BiW5Nb4 (P4/m) was studied in DFT-r2SCAN, where its volume per atom equals 17.4 Å³ per atom.
PdGa2O3 (P2/m) was studied in DFT-r2SCAN, where its volume per atom equals 11.4 Å³ per atom.
Within r²SCAN+U, RbTlFeCrVO9P (Pnma) is found to have a volume per atom of 14.7 Å³ per atom.
Within DFT-r2SCAN, Ag3Ni2O6 (P63/mcm) is found to have a volume per atom of 11.6 Å³ per atom.
Within DFT-r2SCAN, Ag2Hf (I4/mmm) is found to have a volume per atom of 18.4 Å³ per atom.
Sn2MgY3 (P-4m2) was studied in DFT-r2SCAN, where its volume per atom equals 27.6 Å³ per atom.
FeVS2 (C2/c) was studied in r²SCAN+rVV10, where its volume per atom equals 15.3 Å³ per atom.
MoO5Se (P2_1/c) was studied in r²SCAN+rVV10, where its volume per atom equals 15.1 Å³ per atom.
Ta2ON2 (P2/m) was studied in DFT-r2SCAN, where its volume per atom equals 11.5 Å³ per atom.
Within DFT-r2SCAN, InW3O9 (Cm) (no spin) is found to have a volume per atom of 13.9 Å³ per atom.
Within r²SCAN+rVV10, W2Te3 (P-1) is found to have a volume per atom of 35.3 Å³ per atom.
Within DFT-r2SCAN, ScAg2YO4 (P-31m) is found to have a volume per atom of 15.1 Å³ per atom.
CrGa2O5 (P2/m) was studied in r²SCAN+U, where its volume per atom equals 10.3 Å³ per atom.
Within r²SCAN+rVV10, Sc2Si2N4Se (P2_1) is found to have a volume per atom of 12.8 Å³ per atom.
Within DFT-r2SCAN, Ba2GeSiP4 (P2/c) is found to have a volume per atom of 25.4 Å³ per atom.
Within DFT-r2SCAN, P2O5 (Fdd2) is found to have a volume per atom of 12.6 Å³ per atom. In the lab, P2O5 (Fdd2) shows a volume of 12.45 Å³/atom (diffraction).
Cu4AuPO4 (I-4) was studied in r²SCAN+rVV10, where its volume per atom equals 13.1 Å³ per atom.
MgAlGeN3 (Pna21) was studied in DFT-r2SCAN, where its volume per atom equals 11.3 Å³ per atom.
Within DFT-r2SCAN, BeFe3Cr3Ge2 (P-62m) is found to have a volume per atom of 13.0 Å³ per atom.
Within r²SCAN+rVV10, ZrPdF8 (P4/mmm) is found to have a volume per atom of 12.7 Å³ per atom.
LaSbS (P4/nmm) was studied in rev-vdW-DF2, where its volume per atom equals 26.2 Å³ per atom.
AlMgSb (Cmcm) was studied in r²SCAN+rVV10, where its volume per atom equals 27.6 Å³ per atom.
Within r²SCANh, Ti4GaSbO12 (Fdd2) is found to have a volume per atom of 10.4 Å³ per atom.
AlBPN (R3m) was studied in DFT-r2SCAN, where its volume per atom equals 11.5 Å³ per atom.
W2AlLiN4 (P-3m1) was studied in DFT-r2SCAN, where its volume per atom equals 9.3 Å³ per atom.
AgGeSiTe4 (C2/m) was studied in r²SCAN+rVV10, where its volume per atom equals 30.7 Å³ per atom.
SrTeF6 (P2_1/c) was studied in DFT-r2SCAN, where its volume per atom equals 15.6 Å³ per atom.
Within r²SCAN+U, Cr6Al13Li9O30 (P2/m) is found to have a volume per atom of 9.0 Å³ per atom.
Within DFT-r2SCAN, GaCu3O3 (P-1) is found to have a volume per atom of 11.8 Å³ per atom.
Within r²SCAN+rVV10, Cu4Bi2O (P-1) is found to have a volume per atom of 17.3 Å³ per atom.
GaRuO4 (P-421m) was studied in DFT-HSE06, where its volume per atom equals 10.2 Å³ per atom.
Within DFT-r2SCAN, Ga2AgPd (C2/m) is found to have a volume per atom of 16.5 Å³ per atom.